Simulation summary

bcc Au, substitutional germanium dopant (Ge(Au)), 1 in 32 / optPBE-vdW / DOS within ~0.4 eV of EF: 0.304 states/eV per atom
VAu [P4/nmm, No. 129], neutral carbon interstitial defect (C(i)), 32-atom cell, from the pure elements / DFT-PBEsol / formation enthalpy: 3.93 eV
ordered Mg1.5Zn0.5GaPN4 [P1, No. 1] / DFT-HSE06 / computed E_gap: 3.96 eV
YRuP [P-62m, No. 189], gold atom occupying a ruthenium lattice site (Au(Ru)), 1 in 9 / PBEsol+DMFT / largest screened d-shell local moment in the paramagnetic phase: 0.155 μB / maximum short-time (τ = 0) d-shell moment: 1.486 μB
PtTa2S2Se4 [C2/m, No. 12], freestanding sheet, 1 layer / r2SCAN+D3(BJ) / average distance from each atom to its closest neighbor: 2.457 Å / vertical height h between the lowest and highest atoms: 3.511 Å / a-axis length: 3.345 Å / cell length b: 18.79 Å
Ga7P2As5 [I-4m2, No. 119], neutral arsenic vacancy (V(As)) (site 2 of 3), 28-atom cell / DFT-PBEsol (remark: doubtful) / total magnetization of the cell: 0.427 μB / highest spin moment of any atom: 0.042 μB
CuAgGeS3 [P1, No. 1] / DFT-r2SCAN / me*: 0.14 m_e
La2In [Pnma], (010) surface, 11.1 Å film / r2SCAN+SOC / DOS within ~0.2 eV of EF: 1.399 states/eV per atom
CaRh2B2 [Fddd, No. 70] / DFT-PBEsol / average volume per atom: 14.1 Å^3/atom [measured: volume 14.29 Å³/atom (diffraction)]
AlN [P42/mnm], In substituting for Al, 1 in 32 / r2SCAN0 / computed widest band gap in the vicinity of the Fermi level: 6.022 eV / computed HOMO-LUMO gap: 6.022 eV [measured: undoped AlN (adamantine, P63mc): band gap 6.2 eV (300 K)]
Ti3FeIr2 [P4/mmm], (110) surface, 10.3 Å film / DFT (LDA) (remark: doubtful: it includes the strain energy of another functional's geometry) / surface energy per unit area: 2.72 J/m²
Cs2MgBr4 [I4/mmm, No. 139] / DFT (LDA) / harmonic average of the effective mass of holes over crystal directions: 1.061 m_e / polycrystalline shear modulus in the Voigt-Reuss-Hill approximation: 8.24 GPa / VRH-averaged elastic modulus E: 22.04 GPa / second-order elastic constant C11: 42.24 GPa / second-order elastic constant C12: 11.43 GPa
Y3AlC [Pm-3m, No. 221], nitrogen atom occupying a carbon lattice site (N(C)), 1 in 8 / optPBE-vdW / substitution energy E_sub: -2.76 eV
Co5NiAg2 [Cm, No. 8], neutral cobalt vacancy (V(Co)) (site 2 of 5), 24-atom cell / HSE03 / DOS within ~0.4 eV of EF: 0.318 states/eV per atom / spin polarization near EF: -31.14 % / total magnetization of the cell: 30.54 μB / highest spin moment of any atom: 2.201 μB
FeCN2 [P63/mmc], (11-20) surface, 6.1 Å film / DFT-r2SCAN (remark: not the ground state) / highest spin moment of any atom: 3.549 μB
TiNbMn4 [P-3m1] / AM05 / DOS within ~0.4 eV of EF: 1.424 states/eV per atom